Computed values

β-tridymite O2Si (+0.8% (10-10) biaxial strain) was studied in HSE06@PBE, where its calculated minimum vertical band gap equals 7.152 eV. Measurements on unstrained O2Si (P42/mnm) find an optical gap of 8.75 eV (single crystal, 290 K, optical absorption threshold).
Within LDA (VWN), 1T-Te2V (space group No. 164) (uniaxially strained by +1% along [0001]) is found to have a magnetization M of 0.00 μB per atom.
Within rev-vdW-DF2, F2OSn2 (space group No. 12) is found to have a lattice parameter a of 9.209 Å, a length of lattice vector b of 7.906 Å, a c lattice constant of 5.180 Å, a density of 5.183 g/cc, a nearest-neighbor distance averaged over all atoms of 2.136 Å and a β (conventional cell) of 98.07 °. In the lab, it shows a = 9.296, b = 8.076, c = 5.074 Å (diffraction structure determination, on the paper's own axes) and a density of 5.11 g/cm³ (single crystal, measured density).
Within DFT-PBEsol, the indium gallium aluminum phosphide InGaAlP3 (space group No. 156) (-2% (0001) biaxial strain) is found to have a lattice strain Δd/d0 of the (0001) planes of 1.108 %.
hcp Mg (space group No. 194) (at 1 gigapascals) was studied in DFT-PBE (remark: doubtful), where its mean carrier speed at the Fermi energy equals 9.198 10⁵ m/s.
Within DFT-PBE, Pb8SeTe7 (space group No. 12) (uniaxially strained by -0.8% along [010]) is found to have a lattice parameter a of 30.33 Å, a length of lattice vector b of 4.577 Å, a c lattice constant of 8.006 Å, a density of 7.885 g/cc, a nearest-neighbor distance averaged over all atoms of 3.231 Å and a shortest bond length from Pb to its first coordination sphere of 3.156 Å.
Within rigid-ion Morse (force field), Gd2O3 (space group P-4m2) is found to have a minimum optical phonon frequency ω_min at the Γ point (imaginary modes negative) of -103.8 cm⁻¹.
Within HSE06@PBE, Na3O4Sb (space group No. 218) (+2% equibiaxial strain in (111), other strain components zero) is found to have a calculated minimum vertical band gap of 4.025 eV.
Al4As4BiIn2P (space group No. 156) (at 3 gigapascals) was studied in DFT-PBEsol, where its average volume per atom equals 24.2 Å³ per atom.
Within DFT-PBE, half-Heusler FeSbTa (space group No. 216) is found to have an incompressibility of 175 GPa.
Within DFT-PBEsol, HCrO2 (space group Pm) (+2.4% uniaxial strain along [001]) is found to have a d_max from Cr to its first coordination shell of 1.997 Å and a strain averaged over the two transverse directions of -0.698 %.
the cesium lead tin bromide Cs2PbSnBr6 (space group No. 225) (uniaxially strained by +1.6% along [001]) was studied in HSE06@PBE, where its calculated bandgap energy equals 1.48 eV.
Within DFT-PBE, the cadmium antimonide CdSb (space group No. 61) (+1.5% equibiaxial strain in (001), other strain components zero) is found to have an elastic strain energy of 3.750 meV atom⁻¹ and an average in-plane stress (σxx + σyy)/2 (tensile > 0) of 1.276 GPa.
the tin lead telluride SnPbTe2 (space group No. 31) was studied in rev-vdW-DF2, where its density equals 7.186 g/cc, its nearest-neighbor distance averaged over all atoms equals 3.157 Å, its lattice parameter a equals 4.551 Å, its length of lattice vector b equals 12.91 Å, its c lattice constant equals 4.570 Å and its mean distance between the Te site and its first-shell neighbors equals 3.200 Å.
Mo5Ag intermetallic (space group No. 10) (uniaxially strained by +1% along [001]) was studied in MACE-MPA-0 (machine-learned potential), where its average volume per atom equals 16.1 Å³ per atom.
4H-Ge (+1% (0001) biaxial strain) was studied in DFT-PBEsol, where its average volume per atom equals 23.3 Å³ per atom. Experimentally, unstrained Ge (Fd-3m) has a volume of 22.64 Å³/atom (298 K, diffraction).
Within DFT-PBE, SnSb (space group P4/mmm) (remark: doubtful) is found to have a density of states N(E) averaged over approximately EF ± 0.4 eV of 0.589 states/eV per atom and a relative total energy (P-6m2 phase taken as zero) of -109.0 meV atom⁻¹.
CCr2Ge (space group No. 194) (at the lattice parameters of Ti2CGe) was studied in DFT-PBE, where its calculated bandgap energy equals 0.00 eV. As measured, unstrained CCr2Ge (Cr2AlC type, P63/mmc) has a band gap of 0 eV (a metal, no gap).
Within DFT-PBEsol, ZrAl intermetallic (space group No. 123) (uniaxially strained by +1.6% along [001]) is found to have a density of states N(E) averaged over approximately EF ± 0.2 eV of 0.754 states/eV per atom, a mean carrier speed at the Fermi energy of 4.906 10⁵ m/s, an elastic strain energy of 1.432 meV atom⁻¹ and a uniaxial stress σ (positive in tension) of 1.532 GPa.
Within CHGNet 0.3.0 (machine-learned potential), the strontium zirconium titanium oxide Sr2ZrTiO6 (space group No. 87) is found to have an average volume per atom of 13.3 Å³ per atom.
ReSSe (space group No. 186) (at 4 gigapascals) was studied in DFT-r2SCAN, where its density of states N(E) averaged over approximately EF ± 0.2 eV equals 0.680 states/eV per atom.
Within DFT-PBE, GeNiPt3Si3 (space group No. 6) (uniaxially strained by +1% along [100]) is found to have a density of states N(E) averaged over approximately EF ± 0.2 eV of 0.278 states/eV per atom.
Within r2SCAN0, the cadmium zinc telluride CdZnTe2 (space group No. 156) (-1% (0001) biaxial strain) is found to have a calculated minimum vertical band gap of 2.496 eV.
Within r2SCAN+rVV10, the gallium aluminum nitride Ga5AlN6 (space group No. 146) is found to have a hole conductivity effective mass (directional harmonic mean) of 0.497 m₀.